Formula & Space group & System & Functional & Volume [Å³ per atom] & experimental value \\
\hline
magnesium aluminate spinel & - & - & rigid-ion Morse (force field) & 9 & volume 9.87 Å³/atom (diffraction) \\
half-Heusler ScNiBi & - & - & DFT (PBEsol) & 20 & - \\
HfPtSi & F4̄3m & - & rSCAN & 19 & HfPtSi (Pnma): volume 15.91 Å³/atom (diffraction) \\
lithium oxide & Fm3̄m & under biaxial strain of +1.2% in the (111) plane & PET-OMat-S (machine-learned potential) & 8 & unstrained Li2O (Fm-3m): volume 8.23 Å³/atom (diffraction) \\
NaNCS & R3m & - & DFT (PBEsol) & 20 & NaNCS (Pnma): volume 19.36 Å³/atom (diffraction) \\
Ta2AgAl5 & P4/mmm & - & PET-OMAD-S (machine-learned potential) & 16 & - \\
wurtzite ZnS & P63mc & - & DFT (PBEsol) & 19 & volume 19.81 Å³/atom (diffraction) \\
CsCl-type CoGa & - & - & LAK & 12 & volume 11.92 Å³/atom (diffraction) \\
InGaAl₂P₄ & P4̄2m & - & PET-OMAD-S (machine-learned potential) & 22 & - \\
rock-salt BaTe & Fm-3m & +1% biaxial strain in the (001) plane & r2SCAN meta-GGA & 45 & unstrained BaTe (Fm-3m): volume 42.62 Å³/atom (diffraction) \\
ordered Al₀.₇₅In₀.₂₅P & P4̄3m & - & PET-OMAD-S (machine-learned potential) & 22 & - \\
ReGa2 & P63/mmc & - & DFT-LDA & 16 & - \\